{"formula": "cubic perovskite KMnF3", "sg": "Pm-3m", "xc": "revTPSS", "local spin moment on Mn [μB]": 4.14, "experimental value": "ordered moment = 5 μB (perovskite, for Mn)"}
{"formula": "C14 YOs2", "sg": "P63/mmc", "xc": "PBE+D3", "enthalpy of formation [eV per atom]": -0.29, "experimental value": "formation enthalpy = -74.4 kJ/mol (powder, direct synthesis calorimetry at 1473 K)"}
{"formula": "MgS", "sg": "F-43m", "case": "on the r2SCAN structure", "xc": "G0W0 from PBE", "calculated band gap [eV]": 5.20}
{"formula": "Bi2Fe4O9", "sg": "Pbam, no. 55", "xc": "rev-vdW-DF2", "cell length a [angstrom]": 7.970, "lattice parameter b [angstrom]": 8.491, "cell parameter along the c axis [angstrom]": 5.975, "experimental value": "a = 7.905, b = 8.428, c = 6.005 Å (diffraction, on the paper's own axes)"}
{"formula": "CdCuO6Se2", "sg": "P21/c, no. 14", "xc": "SCAN", "volume [Å3/atom]": 14.2, "experimental value": "volume = 14.13 Å³/atom (293 K, diffraction)"}
{"formula": "As2Mn2Sr", "sg": "P-3m1, no. 164", "xc": "vdW-DF2", "remark": "in its own antiferromagnetic order", "magnetic moment [Bohr magnetons per atom]": 0.00}
{"formula": "scheelite-type F4LiLu", "xc": "rVV10", "C33 [GPa]": 170, "C44 [GPa]": 39.5, "C66 [GPa]": 22.9}
{"formula": "defect stannite HgIn2Te4", "xc": "r²SCANh", "remark": "of the electrons alone, at long wavelengths", "optical index n": 2.97, "optical anisotropy Δn": 0.00828}
{"formula": "A15 Cr3Ga", "xc": "MS2", "local spin moment on Cr [μB]": 1.12}
{"formula": "SbF3", "sg": "Ama2", "xc": "r²SCAN+D3", "calculated band gap [eV]": 5.07, "experimental value": "optical gap = 4.3 eV (UV-vis-NIR absorption edge)"}
{"formula": "Fe2Ta", "sg": "P63/mmc, no. 194", "xc": "optB88-vdW", "local spin moment on Ta [μB]": 0.09, "local spin moment on Fe [μB]": 1.14}
{"formula": "sulvanite-type Cu3NbSe4", "xc": "AM05", "volume [Å3/atom]": 22.2}